At the vdW-DF-C09 level, Zr5Te4 (I4/m) ((001) in-plane biaxial strain of +1.6%, no out-of-plane cell relaxation) shows a N(E) within ~0.2 eV of E_F of 0.666 states/eV per atom. According to PET-OMat-S+D3(BJ) (machine-learned potential), Cd7S2Se2Te3 (R3m) has an elastic stiffness coefficient c44 of 10.82 GPa, an isotropic Poisson ratio (VRH) of 0.369, an aggregate compressional wave velocity V_P of 3.419 km s⁻¹, a transverse acoustic velocity v_T in polycrystalline form of 1.557 km s⁻¹ and a Debye temperature Θ_D from the average sound velocity of 168.0 K. According to HSE06, In2HfZrF10 (Cm) (fixed In2ZrTiF10 cell) has a computed smallest valence-to-conduction band gap at the same k-point of 4.213 eV. At the PBEsol level, Co7Pt (Fm-3m) (biaxial ε_∥ = +3%, (001) plane) shows a computed E_g of 0.00 eV. According to HSE03, Lu2TaNbO8 (P2) has a computed E_g of 4.86 eV. At the WC level, FeCo2Ga (Fm-3m) (at 3 GPa) shows a N(E) within ~0.2 eV of E_F of 0.279 states/eV per atom, an average band velocity magnitude at E_F of 6.032 10⁵ m/s, a spin polarization P close to the Fermi level of 55.52 % and a largest local spin magnetic moment μ_spin of 2.733 μB. According to r2SCAN, ordered In0.6Ga0.4Sb (I-4m2) has a mean atomic volume of 32.6 Å³ per atom. According to TASK, Ta2Co2Al (P4/mbm) has a N(E) within ~0.2 eV of E_F of 0.552 states/eV per atom. At the HSE06 level, Sr2CaMgCl8 (Pmmm) shows a D_calc of 2.455 g/cm3 and an average nearest-neighbor distance of 2.678 angstrom. According to r2SCAN, Na2AlNiO4 (P2/m) (pressurized to 2 GPa) (remark: not the ground state) has an a of 4.916 angstrom, a length of lattice vector b of 2.932 angstrom, a cell length c of 5.440 angstrom, a D_calc of 4.323 g/cm3, an average nearest-neighbor distance of 1.983 angstrom and a distance from nickel to the closest atom in its first coordination shell of 1.894 angstrom. According to evGW0@r2SCAN, Cs2PdS2 (Cmc2_1) (biaxial ε_∥ = -2.4%, (100) plane) has a computed smallest valence-to-conduction band gap at the same k-point of 2.958 eV. At the HSE06 level, LaAlO3 (P21/m) shows a D_calc of 5.067 g/cm3, an average nearest-neighbor distance of 1.903 angstrom, an a of 5.630 angstrom, a length of lattice vector b of 3.906 angstrom, a cell length c of 6.803 angstrom and an angle β between the conventional lattice vectors a and c of 110.4 °. In the lab, LaAlO3 (perovskite, R-3c) shows a density of 6.532 g/cm³ (from unit-cell volume). According to MS0, Pb2GeO4 (I4/mmm) has an E_onset (α = 10 μm⁻¹) of 3.169 eV, a reflectance (589 nm) of 22.38 %, a refractive index at 589 nm of 2.796, an extinction coefficient κ (λ = 589 nm) of 0.000, a refractive index at 193 nm of 2.673 and an extinction coefficient κ (λ = 193 nm) of 1.974. According to r2SCAN, Li9NTe3 (Pm-3m) has a mean atomic volume of 17.2 Å³ per atom. According to r2SCAN, Ru3Si2B2 (Cmmm) has a mean atomic volume of 10.9 Å³ per atom. According to PBEsol, Mo4IrRhCu2 (P4/mmm) has a N(E) within ~0.2 eV of E_F of 1.131 states/eV per atom, a G_H of 77.34 GPa, an E_Hill of 211.6 GPa, an elastic stiffness coefficient c11 of 308.9 GPa, an elastic stiffness coefficient c12 of 285.6 GPa and an elastic stiffness coefficient c13 of 205.5 GPa. According to PBEsol, Rh2Al3In3 (Pmc21) (at 6 GPa) has a computed E_g of 0.00 eV. According to r2SCAN, MgTaAu6 (P4/mmm) (-2.4% biaxial strain in the (100) plane) has a N(E) within ~0.2 eV of E_F of 0.615 states/eV per atom, a strain energy per atom of 2.669 meV/atom and a mean in-plane normal stress in the tension-positive convention of -1.405 GPa. At the HSE06 level, FeC6Sn2N6 (P-3) shows a computed smallest valence-to-conduction band gap at the same k-point of 4.790 eV. At the r2SCAN level, LiSb3O8 (P2_1/c) shows a heat of formation of -1.63 eV/atom. At the MACE-MPA-0 (machine-learned potential) level, cubic CaF2 (biaxial ε_∥ = +1.5%, (110) plane) shows a mean atomic volume of 14.3 Å³ per atom. Measurements on unstrained CaF2 (Fm-3m) find a volume of 13.50 Å³/atom (100 K, diffraction). According to PBEsol, Y2AgZn4Ga3 (P-4m2) has a N(E) within ~0.2 eV of E_F of 0.351 states/eV per atom, a G_H of 43.39 GPa, an E_Hill of 112.2 GPa, an elastic stiffness coefficient c11 of 139.3 GPa, an elastic stiffness coefficient c12 of 54.39 GPa and an elastic stiffness coefficient c13 of 71.27 GPa. According to WC, GaAl2N3 (P3m1) (remark: doubtful) has an orientationally averaged effective hole mass (harmonic average) of 0.566 mₑ. According to rev-vdW-DF2, Hf2ZrTiSe8 (P2) (-0.8% biaxial strain in the (100) plane) has a N(E) within ~0.4 eV of E_F of 0.237 states/eV per atom, a strain energy per atom of 1.381 meV/atom and a mean in-plane normal stress in the tension-positive convention of -1.007 GPa. According to evGW@r2SCAN, Ruddlesden–Popper K3Cd2F7 has a computed E_g of 8.04 eV. According to PBEsol+U, Ba2CuAgSb2 (P-6m2) (+2% strain along [11-20], no Poisson relaxation) has a computed E_g of 0.00 eV. According to MACE-MPA-0 (machine-learned potential), Cd2GeSe4 (I-4) has a wavenumber of the lowest-lying optical phonon at the Brillouin zone centre (negative if imaginary) of 51.24 cm⁻¹. At the rev-vdW-DF2 level, Ga7AlTe3Se5 (P3m1) shows an orientationally averaged effective hole mass (harmonic average) of 0.142 mₑ. According to r2SCAN+rVV10, Zr2Pt2Se5Te3 (Pm) (-0.8% [100] uniaxial strain) has a N(E) within ~0.4 eV of E_F of 0.218 states/eV per atom, a strain energy per atom of 0.428 meV/atom and a uniaxial stress (tension positive) of -0.651 GPa. At the mBEEF level, PdCuGa2 (P4/mmm) shows a N(E) within ~0.2 eV of E_F of 0.280 states/eV per atom and an average band velocity magnitude at E_F of 8.966 10⁵ m/s. At the PBEsol level, CO2 (I-42d) shows a computed smallest valence-to-conduction band gap at the same k-point of 8.070 eV. According to LDA, Ga4Al3As7 (R3) (at 2 GPa) (remark: doubtful: the result may owe much to the strain of another method's geometry) has a computed smallest valence-to-conduction band gap at the same k-point of 1.132 eV.